r2SCAN predicts that Hf2NiGa (space group No. 123) has a 300 K lattice-scattering resistivity in the basal plane of 74.70 μΩ-cm, a ρ_c (phonon-limited, 300 K) of 50.51 μΩ-cm, an EPC constant λ of 1.128 and a mean free path of electrons at 300 K of 2.086 nm.

r2SCAN gives BaNiCu2 (space group R-3m) a 300 K lattice-scattering resistivity in the basal plane of 9.331 μΩ-cm, a ρ_c (phonon-limited, 300 K) of 38.97 μΩ-cm, an EPC constant λ of 0.229 and a mean free path of electrons at 300 K of 10.83 nm.

r2SCAN gives HfCo2Si2 (space group No. 139) a 300 K lattice-scattering resistivity in the basal plane of 18.09 μΩ-cm, a ρ_c (phonon-limited, 300 K) of 7.464 μΩ-cm, an EPC constant λ of 0.221 and a mean free path of electrons at 300 K of 11.19 nm.

PBEsol gives D019 Mg3Y a 300 K lattice-scattering resistivity in the basal plane of 34.90 μΩ-cm, a ρ_c (phonon-limited, 300 K) of 37.54 μΩ-cm, an EPC constant λ of 0.366 and a mean free path of electrons at 300 K of 4.936 nm.

r2SCAN gives Mo3Pt2Cu3 (space group No. 115) a 300 K lattice-scattering resistivity in the basal plane of 26.65 μΩ-cm, a ρ_c (phonon-limited, 300 K) of 73.81 μΩ-cm, an EPC constant λ of 0.462 and a mean free path of electrons at 300 K of 4.865 nm.

r2SCAN gives Pd2Au (space group No. 139) a 300 K lattice-scattering resistivity in the basal plane of 7.842 μΩ-cm, a ρ_c (phonon-limited, 300 K) of 8.468 μΩ-cm, an EPC constant λ of 0.248 and a mean free path of electrons at 300 K of 15.07 nm.

PBEsol gives ZrHf2W (space group No. 123) (remark: doubtful) a 300 K lattice-scattering resistivity in the basal plane of 44.51 μΩ-cm, a ρ_c (phonon-limited, 300 K) of 92.28 μΩ-cm, an EPC constant λ of 1.781 and a mean free path of electrons at 300 K of 1.379 nm.

r2SCAN gives Hf4AsSnN2 (space group No. 187) a 300 K lattice-scattering resistivity in the basal plane of 16.91 μΩ-cm, a ρ_c (phonon-limited, 300 K) of 51.84 μΩ-cm, an EPC constant λ of 0.402 and a mean free path of electrons at 300 K of 7.829 nm.

PBEsol predicts that MgTiAu2 (space group No. 194) (on the lattice of MgScAu2) (remark: doubtful) has a 300 K lattice-scattering resistivity in the basal plane of 123.4 μΩ-cm, a ρ_c (phonon-limited, 300 K) of 129.2 μΩ-cm, an EPC constant λ of 0.415 and a mean free path of electrons at 300 K of 3.615 nm.

r2SCAN predicts that Sc2CuGa3 (space group No. 156) has a 300 K lattice-scattering resistivity in the basal plane of 16.53 μΩ-cm, a ρ_c (phonon-limited, 300 K) of 54.03 μΩ-cm, an EPC constant λ of 0.105 and a mean free path of electrons at 300 K of 20.21 nm.

r2SCAN gives HfZrN2 (space group No. 194) (remark: doubtful) a 300 K lattice-scattering resistivity in the basal plane of 58.86 μΩ-cm, a ρ_c (phonon-limited, 300 K) of 22.75 μΩ-cm, an EPC constant λ of 0.109 and a mean free path of electrons at 300 K of 23.58 nm.

r2SCAN gives Zr4ZnInN2 (space group No. 187) a 300 K lattice-scattering resistivity in the basal plane of 61.14 μΩ-cm, a ρ_c (phonon-limited, 300 K) of 130.7 μΩ-cm, an EPC constant λ of 0.692 and a mean free path of electrons at 300 K of 4.250 nm.

PBEsol gives AlB2-type zirconium diboride a 300 K lattice-scattering resistivity in the basal plane of 4.495 μΩ-cm, a ρ_c (phonon-limited, 300 K) of 5.616 μΩ-cm, an EPC constant λ of 0.114 and a mean free path of electrons at 300 K of 50.49 nm. In experiments on it, the resistivity is 9.2 μΩ cm (hexagonal) and the resistivity is 9.2 μΩ cm (298 K).

PBEsol gives Rh3Sn (space group No. 139) a 300 K lattice-scattering resistivity in the basal plane of 43.51 μΩ-cm, a ρ_c (phonon-limited, 300 K) of 65.56 μΩ-cm, an EPC constant λ of 0.776 and a mean free path of electrons at 300 K of 2.723 nm.

PBEsol predicts that LuScIn (space group P4/nmm) (on the lattice of LaScIn) (remark: doubtful) has a 300 K lattice-scattering resistivity in the basal plane of 191.9 μΩ-cm, a ρ_c (phonon-limited, 300 K) of 229.0 μΩ-cm, an EPC constant λ of 1.285 and a mean free path of electrons at 300 K of 1.246 nm.

r2SCAN predicts that Mo (space group Im-3m) (-3% uniaxial strain along [001]) has a 300 K lattice-scattering resistivity in the basal plane of 5.402 μΩ-cm, a ρ_c (phonon-limited, 300 K) of 5.210 μΩ-cm, an EPC constant λ of 0.429 and a mean free path of electrons at 300 K of 13.01 nm. In the lab, unstrained Mo (Im-3m) shows a resistivity of 5.03 μΩ cm (273 K, ideal part, residual resistivity excluded) and a resistivity of 5.34 μΩ cm (polycrystal, 293 K, handbook value). In the lab, unstrained Mo (bcc, Im-3m) shows an electron–phonon coupling constant of 0.41.

r2SCAN predicts that IrRh (space group P4/mmm) has a 300 K lattice-scattering resistivity in the basal plane of 5.365 μΩ-cm, a ρ_c (phonon-limited, 300 K) of 5.443 μΩ-cm, an EPC constant λ of 0.436 and a mean free path of electrons at 300 K of 7.297 nm.

PBEsol predicts that MoRh6Sn (space group P4/mmm) (on the lattice of MoRh6Ga) has a 300 K lattice-scattering resistivity in the basal plane of 11.92 μΩ-cm, a ρ_c (phonon-limited, 300 K) of 14.75 μΩ-cm, an EPC constant λ of 0.300 and a mean free path of electrons at 300 K of 8.168 nm.

PBEsol predicts that Hf4In2CO (space group No. 164) (on the lattice of Ti4In2CO) has a 300 K lattice-scattering resistivity in the basal plane of 38.52 μΩ-cm, a ρ_c (phonon-limited, 300 K) of 93.92 μΩ-cm, an EPC constant λ of 0.604 and a mean free path of electrons at 300 K of 6.059 nm.

PBEsol gives Ti4CAs2N (space group No. 164) (on the lattice of Ti4CSb2N) a 300 K lattice-scattering resistivity in the basal plane of 39.29 μΩ-cm, a ρ_c (phonon-limited, 300 K) of 59.57 μΩ-cm, an EPC constant λ of 0.628 and a mean free path of electrons at 300 K of 3.682 nm.

r2SCAN predicts that Zr2AlC (space group No. 166) has a 300 K lattice-scattering resistivity in the basal plane of 17.87 μΩ-cm, a ρ_c (phonon-limited, 300 K) of 79.46 μΩ-cm, an EPC constant λ of 0.366 and a mean free path of electrons at 300 K of 8.445 nm.

r2SCAN predicts that YTe (space group P4/nmm) has a 300 K lattice-scattering resistivity in the basal plane of 38.53 μΩ-cm, a ρ_c (phonon-limited, 300 K) of 134.9 μΩ-cm, an EPC constant λ of 0.703 and a mean free path of electrons at 300 K of 4.183 nm.

r2SCAN predicts that TaGeSi (space group No. 123) has a 300 K lattice-scattering resistivity in the basal plane of 9.857 μΩ-cm, a ρ_c (phonon-limited, 300 K) of 14.48 μΩ-cm, an EPC constant λ of 0.290 and a mean free path of electrons at 300 K of 13.09 nm. In the lab, TaGeSi (P6222) shows a resistivity of 60 μΩ cm (298 K).

r2SCAN gives AuLiCu2 (space group No. 123) a 300 K lattice-scattering resistivity in the basal plane of 4.438 μΩ-cm, a ρ_c (phonon-limited, 300 K) of 3.879 μΩ-cm, an EPC constant λ of 0.200 and a mean free path of electrons at 300 K of 23.95 nm.